Simulation summary

Experiment gives Pt3Zn (Pm-3m) a volume of 14.75 Å³/atom (diffraction).
Task: estimate the MACE-MPA-0 (machine-learned potential) result for Cu3Au-type Pt₃Zn.
Answer: average volume per atom 15.1 Å^3/atom

When unstrained Cr2S3 (R-3) is measured, the band gap is 0.98 eV (powder, UV-Vis absorption).
Q: What does DFT-LDA give for Cr2S3 (space group R-3) (on the lattice of Cr2Se3)?
A: The calculated minimum vertical band gap is 0.382 eV.

Q: What does PET-OMat-S (machine-learned potential) give for rhombohedral LaAlO3 (space group R-3c)?
A: The ΘD (elastic) is 628.0 K.

Q: What does PET-OMat-S (machine-learned potential) give for PbGa₂H₂ (space group P3̄m1) (remark: without LO-TO splitting)?
A: The highest phonon wavenumber at q = 0 (without LO–TO splitting) is 1279 cm^-1.

Q: What does r2SCAN meta-GGA give for Ti6CN5 (space group P2/m) (+2.4% biaxial strain in the (001) plane)?
A: The near-Fermi-level density of states (DOS, window half-width ≈ 0.4 eV) is 0.385 states/eV per atom.

Q: What does DFT (PBE) give for GeZn₂PSb (space group P4mm) (3 GPa)?
A: The near-Fermi-level density of states (DOS, window half-width ≈ 0.2 eV) is 0.337 states/eV per atom.

Measurements on unstrained InGaO3 (β-Ga2O3 type, C2/m) find a band gap of 3.3 eV (approximate).
Q: What does HSE06@PBE give for InGaO₃ II (-4.5% biaxial strain in (112̄0), no Poisson relaxation)?
A: The calculated band-gap energy is 4.13 eV.

When KFeF3 (perovskite, Pm-3m) is measured, the ordered moment is 4.4 μB (for Fe, neutron diffraction).
Q: What does vdW-DF-C09 give for KFeF₃ (space group I4/mcm)?
A: The near-Fermi-level density of states (DOS, window half-width ≈ 0.2 eV) is 0.810 states/eV per atom, the degree of spin polarisation around EF is -100 % and the largest on-site spin moment is 3.645 μB.

Task: estimate the GLLB-SC result for cubic CsPbCl₃ (space group Pm3̄m) ((111) in-plane biaxial strain of -0.8%).
Answer: calculated minimum vertical band gap 3.277 eV

Q: What does MACE-MPA-0 (machine-learned potential) give for SnSiO4 (space group P21)?
A: The lowest ω_opt(Γ) (< 0 if imaginary) is 82.37 cm^-1.

Task: estimate the PET-OMat-S (machine-learned potential) result for ordered Ga₀.₅Al₀.₅N (space group P6̄m2).
Answer: ΔHf -0.78 eV/atom

Task: estimate the DFT (PBE) result for ZnSnPAs (space group I212121) (+2% biaxial strain in the (001) plane, other dimensions held).
Answer: total energy per atom referenced to zero strain 7.506 meV per atom and avg. in-plane stress (+ = tension) 2.378 GPa

Task: estimate the PET-OMAD-S (machine-learned potential) result for GeHfCSn (space group R3m).
Answer: C44 32.85 GPa

Q: What does DFT (PBE) give for TaWCo₆ (space group P6̄m2) (+2% biaxial strain in (101̄0), no Poisson relaxation)?
A: The largest on-site spin moment is 0.547 μB and the avg. in-plane stress (+ = tension) is 10.59 GPa.

Task: estimate the DFT (PBE) result for ordered Mg₀.₈Zn₀.₂Se (space group C2/m).
Answer: compression modulus 63 GPa

Task: estimate the DFT (PBE) result for ordered PbZr₀.₅Ti₀.₅O₃ (space group Pmm2) ((001) in-plane biaxial strain of -1.5%) (remark: doubtful).
Answer: electron band mass 1.09 m_e

Q: What does SevenNet-l3i5+D3(BJ) (machine-learned potential) give for ScLuIn2O6 (space group I-42m)?
A: The lowest ω_opt(Γ) (< 0 if imaginary) is -322.4 cm^-1.

Task: estimate the DFT (PBEsol) result for OsMnO₄ (space group Cmmm).
Answer: crystallographic density Dx 8.692 g cm⁻³, nearest-neighbor distance averaged over all atoms 1.894 Å, cell parameter a 6.382 Å, cell length b 6.613 Å, unit-cell edge length c 2.799 Å and mean bond length between the Os site and its 6 nearest neighbours 1.971 Å

Task: estimate the r2SCAN meta-GGA result for C11b Hf₂Cu.
Answer: near-Fermi-level density of states (DOS, window half-width ≈ 0.2 eV) 0.452 states/eV per atom and mean magnitude of the group velocity on the Fermi surface 3.949 10⁵ m/s

Task: estimate the MEAM (force field) result for MnFeNi₂ (space group Pmmm) ((001) in-plane biaxial strain of +2%).
Answer: total energy per atom referenced to zero strain 8.433 meV per atom and avg. in-plane stress (+ = tension) 5.700 GPa

Q: What does DFT (PBEsol) give for BaLiTeF (space group P4/nmm)?
A: The compression modulus is 39 GPa.

Task: estimate the optB86b-vdW result for TaNbP2 (space group R-3m) (on the lattice of TaNbAs2) (remark: doubtful).
Answer: mean magnitude of the group velocity on the Fermi surface 4.950 10⁵ m/s

Q: What does DFT-LDA give for TaGeC₂ (space group P3m1) (P3m1 ordered phase, 12% dissimilar pairs)?
A: The average volume per atom is 12.6 Å^3/atom.

Task: estimate the WC result for Na₄HgAs₂ (space group R3̄m).
Answer: calculated band-gap energy 0.54 eV

Q: What does DFT-LDA give for CsHgSbSe₃ (space group Cmc2₁) ((100) in-plane biaxial strain of +2%)?
A: The hole effective mass (harmonic mean over directions) is 0.582 m_e, the total energy per atom referenced to zero strain is 2.768 meV per atom and the avg. in-plane stress (+ = tension) is 0.747 GPa.

Task: estimate the HSE06@PBE result for half-Heusler LiZnP ((001) in-plane biaxial strain of +1%).
Answer: calculated minimum vertical band gap 2.264 eV

Task: estimate the DFT (PBEsol) result for Hf₄TaC₅ (space group R3̄m) ((101̄0) in-plane biaxial strain of -1%).
Answer: average volume per atom 11.8 Å^3/atom

Q: What does DFT (PBE) give for ordered PbS₀.₅Se₀.₅ (space group P4/mmm)?
A: The energy per atom referenced to the C2/m structure is 6.57 meV per atom.

Q: What does DFT (PBE) give for HfNi₂Si₂ (space group I4/mmm) ((001) in-plane biaxial strain of -1.6%)?
A: The lattice strain Δd/d0 of the (001) planes is 1.692 %.

Task: estimate the PET-MAD-S 1.6 (machine-learned potential) result for ordered AlP₀.₅As₀.₂₅Sb₀.₂₅ (space group Pmm2) (+1.5% axial strain in the [100] direction).
Answer: total energy per atom referenced to zero strain 1.556 meV per atom and uniaxial stress σ (positive in tension) 1.432 GPa

Q: What does DFT (PBE) give for Sr₂HfSnO₆ (space group I4/m)?
A: The electron band mass is 0.38 m_e.

Q: What does AM05 give for CoCu5Sn6 (space group R-3) (+3% biaxial strain in the (0001) plane)?
A: The calculated band-gap energy is 0.00 eV.